Calculated properties

## monoclinic Ti2PtNiSi4 (titanium platinum nickel silicide) (space group Pm)
PBE results
DOS near E_F (about ±0.2 eV): 0.604 states/eV per atom

## monoclinic ordered ZnGe0.5Si0.5N2 (space group P21)
rSCAN results
computed smallest direct gap: 3.018 eV

## orthorhombic AlNbO4 (aluminum niobium oxide) (space group Cmmm), +2% strain applied along the [001] axis
LDA results
largest Nb–ligand distance in the first coordination shell: 1.984 Å
average transverse strain: -0.632 %

## monoclinic YLuSi2O7 (space group C2), +1% strain applied along the [001] axis
LAK results
electron effective mass m*: 0.51 m_e

## hexagonal ZrN (zirconium nitride) (space group P63/mmc), cell parameters taken from NbN
PW91 results
DOS near E_F (about ±0.2 eV): 0.312 states/eV per atom
⟨v_F⟩: 5.078 10⁵ m/s

## Al2InGaO6 (space group R3), at 2 GPa
PBEsol results
volumetric change: -0.934 %

## tetragonal CoAgCu6 intermetallic (space group P4/mmm)
optB88-vdW results
remark: doubtful: it includes the strain energy of another functional's geometry
formation energy per atom: 0.12 eV/atom

## Ti4MoAl3 (space group Cm), -1% biaxial strain in the (100) plane
EAM (force field) results
remark: doubtful
strain energy: 2.396 meV/atom
⟨σ_∥⟩ (tension positive): -1.077 GPa

## trigonal Cu2FI (space group P3m1)
PBEsol results
cell volume per atom: 18.5 Å³/atom

## orthorhombic YScAl2N4 (yttrium scandium aluminum nitride) (space group Pmm2)
HSE03 results
computed smallest direct gap: 1.827 eV

## MgSiN2 (space group R-3m)
LDA results
computed electronic band gap: 4.38 eV
expt.: MgSiN2 (Pna21): band gap = 5.6 eV (X-ray emission and absorption)

## orthorhombic Ba3ZrSn2O9 (barium zirconium tin oxide) (space group Cmmm)
PBE results
electron effective mass m*: 0.27 m_e

## trigonal ordered SnS0.5Se1.5 (space group P-3m1), P-3m1-ordered, unlike-pair fraction 12%
PET-OMat-S (machine-learned potential) results
remark: doubtful: it includes the strain energy of another functional's geometry
formation energy per atom: -0.32 eV/atom

## tetragonal MgAl2HfO6 (magnesium aluminum hafnium oxide) (space group P4/mmm), pressurized to 6 GPa
PET-OMAD-S (machine-learned potential) results
remark: without LO-TO splitting
top zone-centre optical mode: 917 cm^-1

## trigonal ZrSi3C4 (space group P3m1)
HSE06 results
computed smallest direct gap: 1.097 eV

## hexagonal Co2Si (cobalt silicide) (space group P63/mmc), cell parameters taken from Pd2Si
LDA results
DOS near E_F (about ±0.2 eV): 1.826 states/eV per atom
spin polarisation near the Fermi level: -60.01 %
largest on-site spin moment: 1.267 μ_B

## rock salt NbC, biaxially strained by -2.4% in the (001) plane
r²SCAN results
cell volume per atom: 11.0 Å³/atom
expt.: unstrained NbC (Fm-3m): volume = 11.16 Å³/atom (diffraction)

## ordered SnS1.25Se0.75, 2D sheet, in-plane uniaxial ε = +1%, ⊥ shortest lattice translation
LDA results
remark: doubtful
IP: 6.29 eV

## PbSeO3, 2D sheet, -1.5% in-plane biaxial strain
r²SCAN+SOC results
IP: 6.24 eV

## rhombohedral Al2S3 (aluminum sulfide) (space group R-3c), biaxially strained by -3% in the (0001) plane
PBEsol results
strain energy: 22.63 meV/atom
⟨σ_∥⟩ (tension positive): -7.185 GPa

## Ge (space group P43212)
GFN1-xTB (tight binding) results
polycrystalline P-wave velocity: 4.515 km s⁻¹
polycrystalline shear wave velocity: 2.662 km s⁻¹
Debye temperature Θ_D from the average sound velocity: 311.7 K
expt.: Ge (Fd-3m): longitudinal speed of sound = 5.18 km/s (293 K), transverse speed of sound = 3.18 km/s (298 K, quasi-isotropic), Debye temperature = 374 K (compiled low-temperature limit)

## Mn2Co4GaSi (space group R-3m)
r²SCAN results
remark: doubtful: it includes the strain energy of another functional's geometry
formation energy per atom: -0.39 eV/atom

## monoclinic MoAs2 (molybdenum arsenide) (space group C2/m)
LDA results
cell volume per atom: 16.3 Å³/atom
expt.: MoAs2 (C2): volume = 16.77 Å³/atom (diffraction)

## WZrTiS6 (tungsten zirconium titanium sulfide), 2D sheet
PW91 results
work function φ: 5.54 eV

## tetragonal HfCoNiSi2 (hafnium cobalt nickel silicide) (space group I-4m2), biaxially strained by -1.2% in the (001) plane
PBEsol results
lattice constant a: 3.646 Å
c: 9.789 Å
mass density: 8.989 g/cc
average distance from each atom to its closest neighbor: 2.355 Å
smallest first-neighbour distance of cobalt: 2.237 Å
largest Co–ligand distance in the first coordination shell: 2.237 Å

## monoclinic Y3AlO6 (yttrium aluminum oxide) (space group Cm), +0.75% shear, axes [100] and [010]
PBE results
computed smallest direct gap: 3.354 eV

## orthorhombic AsTaO4 (space group Cmmm)
PBE results
computed smallest direct gap: 1.239 eV

## YSb (space group F-43m)
HSE06 results
computed smallest direct gap: 2.156 eV

## Pt2Pd3Ge2V3 (space group P3m1)
r²SCAN results
mass density: 9.624 g/cc
average distance from each atom to its closest neighbor: 2.506 Å
lattice constant a: 4.050 Å
c: 12.24 Å
mean first-shell distance at the V site: 2.665 Å

## orthorhombic W3Re intermetallic (space group Immm), +0.8% strain applied along the [010] axis
r²SCAN results
largest W–ligand distance in the first coordination shell: 2.743 Å
average transverse strain: -0.226 %

## cubic RuCoAl2 intermetallic (space group Fm-3m)
r²SCAN results
remark: without LO-TO splitting
top zone-centre optical mode: 361 cm^-1

## trigonal ordered K0.75Na0.25Ag2 (space group P3m1)
PBE results
cell volume per atom: 24.2 Å³/atom